| compound | space group | case | functional | result | observed |
|---|---|---|---|---|---|
| Bi2AgO2Cl3 | P4/nmm, tetragonal | - | r2SCAN+rVV10 | density 7.16 g cm⁻³; energy relative to competing phases 9 meV per atom; cohesion energy 3.52 eV per atom | - |
| BVO | P3_221, trigonal | - | PBE | volume per atom 18.4 Å^3/atom | BiVO4 (Pbcn): volume = 13.51 Å³/atom (diffraction) |
| ScCoCsTe3 | Cmcm, orthorhombic | - | r2SCAN | theoretical smallest direct band-gap energy E_g,dir 0.68 eV | - |
| tavorite LiMgSO4F | - | - | r2SCAN | theoretical E_gap 7.03 eV | - |
| Li2ZrN2 | P-3m1 | - | PBE | density 4.32 g cm⁻³; energy relative to competing phases -155 meV per atom; cohesion energy 5.13 eV per atom | - |
| Ir3OsY2B4 | C2, monoclinic | - | PBE | formation energy from the elements -0.69 eV per atom | - |
| lithium tin trichloride | R3c, rhombohedral | - | rev-vdW-DF2 | volume per atom 24.3 Å^3/atom | - |
| Fe10Rb4O17 | P-1, triclinic | - | r2SCAN | formation energy from the elements -1.69 eV per atom | - |
| ZnNi2HfSb2 | I-42d, tetragonal | - | r2SCAN | formation energy from the elements -0.49 eV per atom | - |
| NiCs2Se6 | C2/m, monoclinic | - | r2SCAN+rVV10 | density 4.76 g cm⁻³; energy relative to competing phases 122 meV per atom; cohesion energy 3.09 eV per atom | - |
| RbCrHfF7 | Amm2 | - | r2SCAN+U | volume per atom 15.3 Å^3/atom | - |
| BaBe2(BO3)2 | C2/m | - | r2SCAN | net magnetic moment μ 0.00 μ_B/atom | - |
| Ti2GdLiO6 | P2_1/m, monoclinic | - | r2SCAN+U | formation energy from the elements -3.31 eV per atom | - |
| HfYSbO6 | P-31c, trigonal | - | PBE | theoretical E_gap 3.44 eV | - |
| rubidium tetrafluoroborate | R3m, rhombohedral | start: r²SCAN | G₀W₀@r2SCAN | minimum direct gap from r²SCAN-based G₀W₀ 13.42 eV; r2SCAN-based G0W0 direct–fundamental gap difference 0.15 eV | - |
| Rb3SbAs6 | R3m, rhombohedral | - | r2SCAN | volume per atom 39.2 Å^3/atom | - |